First-principles data

Q: What does DFT (r2SCAN) give for TaBO4 in I41/a?
A: The volume is 8.1 Å³/atom.
Experiment gives TaBO4 (I41/amd) a volume of 8.82 Å³/atom (diffraction).

Q: What does DFT (r2SCAN) give for VMoN3 in Cmcm?
A: The compression modulus is 264 GPa.

Task: estimate the DFT (r2SCAN) result for ScNb3N6 in C2/m.
Answer: magnetization M 0.00 μ_B/atom

Task: estimate the r2SCAN+rVV10 result for the (111) surface of HfSe2Cl2 in C2/m.
Answer: surface formation energy 0.25 J m-2